DFT results

Q: What does PBEsol give for La4N2Te3 (No. 15)?
A: The G_VRH is 27.41 GPa, the Hill Young's modulus EH is 70.84 GPa, the Hill-averaged Poisson ratio is 0.292, the polycrystalline longitudinal sound velocity is 3.818 km/s and the polycrystalline transverse sound velocity is 2.069 km/s.

Task: estimate the AM05 result for HfNiSi2 (No. 31).
Answer: calculated bandgap energy 0.00 eV

Task: estimate the HSE06 result for ordered Mg0.5Zn0.5S (No. 141) (remark: doubtful: it includes the strain energy of another functional's geometry).
Answer: heat of formation -1.09 eV per atom

Task: estimate the PBEsol result for Na2Li2Zn2SeS3 (Cm).
Answer: heat of formation -1.05 eV per atom

Q: What does r2SCAN give for magnesium germanium nitride (MgGeN2) (No. 160)?
A: The V/N is 11.9 Å³ per atom.

Q: What does r²SCAN+D3(BJ) give for Sn3TeSe8 (No. 166) (shear strain of +0.75% between the [11-20] and [0001] directions) (remark: doubtful: the gap is so narrow that the bands may be crossed or inverted)?
A: The calculated smallest direct gap is 0.763 eV.

Q: What does PBEsol give for HfNb (No. 227)?
A: The lowest optical-branch frequency at the BZ center (negative for an imaginary mode) is 68.31 cm-1.

Q: What does HISS give for cesium hydrosulfide (CsHS) (No. 160)?
A: The calculated bandgap energy is 4.71 eV.

Q: What does GFN1-xTB (tight binding) give for MoSSe (No. 8) (+1.5% (100) biaxial strain) (remark: doubtful: it relaxed to a cell whose proportions differ from the given one's by over 8%)?
A: The lowest optical-branch frequency at the BZ center (negative for an imaginary mode) is 91.61 cm-1.

Q: What does HSE06 give for Sr3Sc2Ag2O5Se2 (No. 139)?
A: The calculated smallest direct gap is 2.340 eV.
Experiment gives it a band gap of 2.4 eV (polycrystal, 295 K, diffuse reflectance).

Task: estimate the HSE06 result for Cs2SrF4 (No. 139) (at p = 1 GPa).
Answer: lattice parameter along the a axis 4.719 Å, lattice parameter c 14.87 Å, volumetric mass density 4.306 g/cm^3, average distance from each atom to its closest neighbor 2.503 Å, smallest first-neighbour distance of fluorine 2.360 Å and first-shell F bond distance (max.) 2.395 Å

Q: What does r2SCAN give for Ru3InSiGe (No. 139)?
A: The DOS near EF (about ±0.4 eV) is 0.428 states/eV per atom, the G_VRH is 67.25 GPa, the Hill Young's modulus EH is 182.8 GPa, the second-order elastic constant C11 is 329.7 GPa, the second-order elastic constant C12 is 196.4 GPa and the second-order elastic constant C13 is 154.5 GPa.